Li2MoN2 (P-3m1)
functional: a learned potential, on a structure that the potential relaxed and DFT didn't
volume by a learned potential, on a structure that it relaxed and DFT didn't: 8.74 Å³ per atom
formation energy by a learned potential, on a structure that it relaxed and DFT didn't: -0.523 eV per atom
energy above rivals by a learned potential, on a structure that it relaxed and DFT didn't: 159 meV per atom

Ba3Ho2O6 (R-3c)
functional: a learned potential, on a structure that the potential relaxed and DFT didn't
volume by a learned potential, on a structure that it relaxed and DFT didn't: 17.52 Å³ per atom
formation energy by a learned potential, on a structure that it relaxed and DFT didn't: -3.355 eV per atom
energy above rivals by a learned potential, on a structure that it relaxed and DFT didn't: 20 meV per atom

Na2TiTe3O12 (P-1)
functional: a learned potential, on a structure that the potential relaxed and DFT didn't
volume by a learned potential, on a structure that it relaxed and DFT didn't: 11.32 Å³ per atom
formation energy by a learned potential, on a structure that it relaxed and DFT didn't: -1.579 eV per atom
energy above rivals by a learned potential, on a structure that it relaxed and DFT didn't: 69 meV per atom

OsTa3S6 (P6322)
functional: a learned potential, on a structure that the potential relaxed and DFT didn't
volume by a learned potential, on a structure that it relaxed and DFT didn't: 16.73 Å³ per atom
formation energy by a learned potential, on a structure that it relaxed and DFT didn't: -1.053 eV per atom
energy above rivals by a learned potential, on a structure that it relaxed and DFT didn't: 35 meV per atom

Pd6Ga2B (Fm-3m)
functional: a learned potential, on a structure that the potential relaxed and DFT didn't
volume by a learned potential, on a structure that it relaxed and DFT didn't: 13.84 Å³ per atom
formation energy by a learned potential, on a structure that it relaxed and DFT didn't: -0.511 eV per atom
energy above rivals by a learned potential, on a structure that it relaxed and DFT didn't: 64 meV per atom

Li8MgCN2 (P63mc)
functional: a learned potential, on a structure that the potential relaxed and DFT didn't
volume by a learned potential, on a structure that it relaxed and DFT didn't: 9.42 Å³ per atom
formation energy by a learned potential, on a structure that it relaxed and DFT didn't: -0.212 eV per atom
energy above rivals by a learned potential, on a structure that it relaxed and DFT didn't: 154 meV per atom

CoFeAsO5 (C2/c)
functional: a learned potential, on a structure that the potential relaxed and DFT didn't
volume by a learned potential, on a structure that it relaxed and DFT didn't: 11.65 Å³ per atom
formation energy by a learned potential, on a structure that it relaxed and DFT didn't: -1.550 eV per atom
energy above rivals by a learned potential, on a structure that it relaxed and DFT didn't: 23 meV per atom

LiCoGa2 (Fm-3m)
functional: a learned potential, on a structure that the potential relaxed and DFT didn't
volume by a learned potential, on a structure that it relaxed and DFT didn't: 12.49 Å³ per atom
formation energy by a learned potential, on a structure that it relaxed and DFT didn't: -0.311 eV per atom
energy above rivals by a learned potential, on a structure that it relaxed and DFT didn't: 26 meV per atom

disodium peroxide (P-62m)
functional: a learned potential, on a structure that the potential relaxed and DFT didn't
volume by a learned potential, on a structure that it relaxed and DFT didn't: 12.12 Å³ per atom
formation energy by a learned potential, on a structure that it relaxed and DFT didn't: -1.286 eV per atom
energy above rivals by a learned potential, on a structure that it relaxed and DFT didn't: -140 meV per atom
lab value: volume 12.40 Å³/atom (diffraction), formation enthalpy -515 kJ/mol for Na2O2 (298 K)

LiCu4Ge3 (Pmm2)
functional: a learned potential, on a structure that the potential relaxed and DFT didn't
volume by a learned potential, on a structure that it relaxed and DFT didn't: 13.55 Å³ per atom
formation energy by a learned potential, on a structure that it relaxed and DFT didn't: 0.023 eV per atom
energy above rivals by a learned potential, on a structure that it relaxed and DFT didn't: 136 meV per atom

LiCo4Ge3 (Im-3m)
functional: a learned potential, on a structure that the potential relaxed and DFT didn't
volume by a learned potential, on a structure that it relaxed and DFT didn't: 11.41 Å³ per atom
formation energy by a learned potential, on a structure that it relaxed and DFT didn't: -0.164 eV per atom
energy above rivals by a learned potential, on a structure that it relaxed and DFT didn't: 83 meV per atom

Na4SiO5 (Cm)
functional: a learned potential, on a structure that the potential relaxed and DFT didn't
volume by a learned potential, on a structure that it relaxed and DFT didn't: 14.00 Å³ per atom
formation energy by a learned potential, on a structure that it relaxed and DFT didn't: -2.001 eV per atom
energy above rivals by a learned potential, on a structure that it relaxed and DFT didn't: 146 meV per atom

Na3AlB2O6 (P1)
functional: a learned potential, on a structure that the potential relaxed and DFT didn't
volume by a learned potential, on a structure that it relaxed and DFT didn't: 12.78 Å³ per atom
formation energy by a learned potential, on a structure that it relaxed and DFT didn't: -2.620 eV per atom
energy above rivals by a learned potential, on a structure that it relaxed and DFT didn't: 61 meV per atom

NiFeAsO5 (C2/c)
functional: a learned potential, on a structure that the potential relaxed and DFT didn't
volume by a learned potential, on a structure that it relaxed and DFT didn't: 11.52 Å³ per atom
formation energy by a learned potential, on a structure that it relaxed and DFT didn't: -1.531 eV per atom
energy above rivals by a learned potential, on a structure that it relaxed and DFT didn't: 26 meV per atom

Ag2Ti4N3 (P-3m1)
functional: a learned potential, on a structure that the potential relaxed and DFT didn't
volume by a learned potential, on a structure that it relaxed and DFT didn't: 12.01 Å³ per atom
formation energy by a learned potential, on a structure that it relaxed and DFT didn't: -1.212 eV per atom
energy above rivals by a learned potential, on a structure that it relaxed and DFT didn't: 56 meV per atom

LiAgPb2F6 (R3)
functional: a learned potential, on a structure that the potential relaxed and DFT didn't
volume by a learned potential, on a structure that it relaxed and DFT didn't: 14.49 Å³ per atom
formation energy by a learned potential, on a structure that it relaxed and DFT didn't: -2.196 eV per atom
energy above rivals by a learned potential, on a structure that it relaxed and DFT didn't: 51 meV per atom